Calculated properties

hexagonal tungsten carbide, -4.5% biaxial strain in the (0001) plane | PET-OMat-S (machine-learned potential) (remark: without LO-TO splitting) | highest Γ-point phonon frequency 652 cm⁻¹
Hf1 O6 Pb2 Sn1 in P4/mmm | SevenNet-0 (machine-learned potential) | mean atomic volume 14.2 Å³ per atom
Al1 O6 Sc3 in R3 | optB86b-vdW (remark: doubtful) | hole effective mass (harmonic mean over directions) 1.354 m₀
wurtzite magnesia in P63mc, -2.4% uniaxial strain along [1-100] | GW (G0W0 from LDA) | calculated min. direct gap 6.074 eV [observed: unstrained MgO (Fm-3m): band gap 7.77 eV (reflectance)]